DFT results

PBE predicts that AlGa3Ni2La2 [Cmmm] has a bulk modulus of 83 GPa.
PBEsol predicts that CrVAs2 [Pmc2_1] has a cell volume per atom of 14.1 A^3/atom.
PBE gives a (10-10) slab of SrNaP [P-62m] (film 13.3 angstroms in thickness) a γ_surf of 0.67 J/m2.
SevenNet-0 (machine-learned potential) predicts that a neutral vacant aluminum site (3-fold site) in Al4Ni [R-3m] (aluminum-rich, 35 atoms/cell) has a formation energy of 1.10 eV.
MACE-MPA-0 (machine-learned potential) predicts that arsenic on the lead site (6-fold site) in shandite-type Pb2Rh3Se2 (substitution level 1/8) has a substitutional energy of 0.56 eV.
LDA predicts that InCuPI [R3m] has a lattice parameter a of 4.132 Å, a c lattice constant of 20.59 Å, a ρ of 5.502 g cm⁻³, an average nearest-neighbor distance ⟨dNN⟩ of 2.364 Å and a minimum atomic pair distance r_min of 2.186 Å.
PBE gives a neutral Sc vacancy (site 2 of 3) in Sc3In3AlN7 [Cm] (28-atom cell, from the pure elements) (remark: doubtful: it includes the strain energy of another functional's geometry) a formation energy of 8.77 eV.
PBEsol predicts that titanium orthosilicate [Cmmm] has a shear sound speed (polycrystalline) of 5.916 km s⁻¹ and a Debye temperature from elastic constants of 935.0 K.
PBEsol predicts that B2 PdAl [Pm-3m] has a density of electronic states g(E) within roughly 0.4 eV on either side of the Fermi level of 0.309 states/eV per atom.
PBE gives silicon on the boron site in Be2CsBO3F2 [R32] (substitution level 1/4) a net magnetic moment of the simulation cell (spin only) of 1 Bohr magnetons and a maximum local spin moment of 0.087 Bohr magnetons.
As measured, GaTe (P63/mmc) has a smallest direct gap of 1.45 eV (film, optical transmission). LDA gives a sheet of hexagonal GaTe [P63/mmc] (1 layer) a calculated direct band gap of 2.047 eV.
PBEsol gives a neutral vacant yttrium site in rock-salt yttrium arsenide [Fm-3m] (32-atom simulation cell) a density of electronic states g(E) within roughly 0.4 eV on either side of the Fermi level of 0.277 states/eV per atom.
PBEsol gives a neutral vacant zinc site in zinc germanate [I-42d] (28-atom simulation cell) a net magnetic moment of the simulation cell (spin only) of 2 Bohr magnetons and a maximum local spin moment of 0.212 Bohr magnetons.
r2SCAN+D3(BJ) gives phosphorus on the sulfur site (site 3 of 3) in ordered HfS1.5Se0.5 [P3m1] (substitution level 1/12) (remark: doubtful) a net magnetic moment of the simulation cell (spin only) of 0.222 Bohr magnetons and a maximum local spin moment of 0.047 Bohr magnetons.
r²SCAN predicts that zinc on the gallium site in GaTh2 [I4/mcm] (substitution level 1/8) has a substitutional energy of 0.80 eV.
PBEsol gives the (11-20) surface of NaYF4 [R-3m] (5.9 Å film) an EA of 2.14 eV.
MACE-MPA-0 (machine-learned potential) gives antimony on the selenium site in CdPbSeTe [R3m] (substitution level 1/7) a substitutional energy of 1.36 eV.
PBEsol gives Li2CS2O [Cc] (remark: doubtful) a hole effective mass mh* harmonically averaged over directions of 2.383 m0.
PBEsol predicts that arsenic on the tellurium site in a sheet of HfSeTe (25% As doping) (remark: doubtful) has an E_vac − EF of 5.33 eV.
PBE predicts that a (001) slab of SnOS [P2_13] (film 11.5 angstroms in thickness) has an ionization potential of 6.20 eV.
PBEsol predicts that MoCr2W3N6 [R3] has a cell volume per atom of 9.3 A^3/atom.
r2SCAN+D3(BJ) predicts that a neutral vacant selenium site in WTaS2Se2 [P-6m2] (relative to the pure elements, supercell of 24 atoms) has a formation energy of 3.37 eV.
LDA predicts that a freestanding sheet of LaOBiS2 [P4/nmm] (1-layer) has an energy of cleavage of 0.53 J/m2.
PBE gives a (100) slab of lithium iron arsenide [P4/nmm] (film 3.8 angstroms in thickness) a magnetic moment per atom of 0.72 μB/atom.